Simulation summary

| formula | space group | system | functional | remark | result | observed |
|---|---|---|---|---|---|---|
| monoclinic SrOCl | No. 12 | - | rVV10 | - | ΔHf -2.41 eV atom⁻¹ | - |
| monoclinic Mg2Nb2Se7 | No. 12 | - | SevenNet-0 (machine-learned potential) | - | ΔHf -0.74 eV atom⁻¹ | - |
| tetragonal Sr2GeO4 | No. 139 | (001)-plane biaxial strain: +1.5% | rigid-ion Morse (force field) | - | energy relative to the unstrained structure 3.530 meV atom⁻¹; average in-plane stress (σxx + σyy)/2 (tensile > 0) 2.760 GPa | - |
| monoclinic ordered In0.25Ga0.25Al0.5Sb0.25As0.75 | No. 8 | - | optB88-vdW | - | density of electronic states g(E) within roughly 0.4 eV on either side of the Fermi level 0.430 states/eV per atom | - |
| hexagonal RbScTe2 | No. 194 | - | EV93 | - | electron effective mass m* 0.74 m_e | - |
| Mo2WSe6 | Cm | - | PET-OMat-S+D3(BJ) (machine-learned potential) | - | lowest Γ-point phonon frequency excluding acoustic modes (imaginary reported as negative) 118.0 cm⁻¹ | - |
| tetragonal Ca3PbS4 | No. 123 | under 2 GPa pressure | HSE06 hybrid DFT | - | calculated energy band gap 1.67 eV | - |
| monoclinic ordered Sr2.5Ca0.5Ag2Li | No. 12 | - | r2SCAN meta-GGA | - | density 4.152 g cm⁻³; mean nearest-neighbour (NN) spacing 3.315 Å; a 11.16 Å; b lattice parameter 7.897 Å; length of lattice vector c 8.812 Å; lattice parameter β (conventional cell) 108.0 degrees | - |
| tetragonal AlBAs2 | No. 115 | uniaxial strain ε = -1.6% along [001] | DFT (PBEsol) | - | mean atomic volume 17.9 Å3/atom | - |
| bct Si | No. 139 | uniaxial strain ε = +0.75% along [001] | DFT-LDA | - | mean atomic volume 20.9 Å3/atom | unstrained Si (Fd-3m): volume 20.02 Å³/atom (298 K, diffraction) |
| LiNbO3-type MgSnO3 | - | - | HSE06 hybrid DFT | - | calculated energy band gap 4.14 eV | MgSnO3 (phase not stated): optical gap 3.38 eV (film, direct allowed, spray-deposited from 1:1 Mg:Sn solution, annealed at 500 C, Tauc plot) |
| wurtzite ZnTe | - | uniaxial strain ε = -0.75% along [11-20] | r2SCAN meta-GGA | - | a 4.314 Å; length of lattice vector c 7.106 Å; density 5.626 g cm⁻³; mean nearest-neighbour (NN) spacing 2.641 Å; minimum first-shell coordination distance d_min of Zn 2.641 Å; distance from zinc to the furthest atom in its first coordination sphere 2.650 Å | unstrained ZnTe (F-43m): density 5.65 g/cm³; unstrained ZnTe (hexagonal high-temperature form, P63mc): a = 4.31, c = 7.09 Å (high-temperature form, above 430 C) |
| cubic MgTiNi2 | No. 225 | - | PET-OMat-S (machine-learned potential) | - | longitudinal sound velocity vl (polycrystalline) 5.757 km/s; polycrystalline transverse sound velocity 2.949 km/s; Debye temperature from elastic wave velocities 412.2 K | - |
| Ag2HgSiTe4 | Pmn21 | - | MACE-MPA-0 (machine-learned potential) | - | bulk modulus 34 GPa | - |
| chalcopyrite ZnSiP2 | - | -3% strain along the [110] axis, no transverse cell relaxation | DFT (PBEsol) | doubtful | average ε∞ 10.85; n∞ (orientational average) 3.294 | unstrained ZnSiP2 (I-42d): electronic permittivity 9.68 (along c, 300 K, infrared reflectivity), refractive index 3.06 (at 900 nm, in the basal plane, 300 K) |
| tetragonal YRh4P3 | No. 123 | - | r2SCAN+SOC | - | density of electronic states g(E) within roughly 0.2 eV on either side of the Fermi level 0.422 states/eV per atom | - |
| triclinic ordered Al2Se1.5S1.5 | No. 1 | - | HSE06 hybrid DFT | - | mean atomic volume 23.8 Å3/atom | - |
| tetragonal MgZn2Se3 | No. 119 | (001)-plane biaxial strain: -3% | optPBE-vdW | - | energy relative to the unstrained structure 9.265 meV atom⁻¹; average in-plane stress (σxx + σyy)/2 (tensile > 0) -2.004 GPa | - |
| LaTi2CoIr | Cmcm | - | r2SCAN meta-GGA | - | ΔHf -0.51 eV atom⁻¹ | - |
| hexagonal Ni3In2Ge | No. 191 | with the lattice vectors of Ni3In2Sn | SCAN+rVV10 | - | density of electronic states g(E) within roughly 0.2 eV on either side of the Fermi level 0.444 states/eV per atom; spin polarization P close to the Fermi level 1.72 %; maximum site-projected spin moment 0.216 μB | - |
| B2NP | P3m1 | at 4 GPa | r2SCAN meta-GGA | without LO-TO splitting | highest optical phonon frequency at Γ 989 cm⁻¹ | - |
| hexagonal SiO2 | No. 182 | - | WC | - | mean atomic volume 15.1 Å3/atom | SiO2 (P3121): volume 12.58 Å³/atom (diffraction) |
| orthorhombic BeZnTe2 | No. 26 | - | PET-OMat-S+D3(BJ) (machine-learned potential) | - | ΔHf -0.34 eV atom⁻¹ | - |
| cubic InB3N4 | No. 215 | (111)-plane biaxial strain: +1% | SCAN | - | energy relative to the unstrained structure 2.084 meV atom⁻¹; average in-plane stress (σxx + σyy)/2 (tensile > 0) 4.756 GPa | - |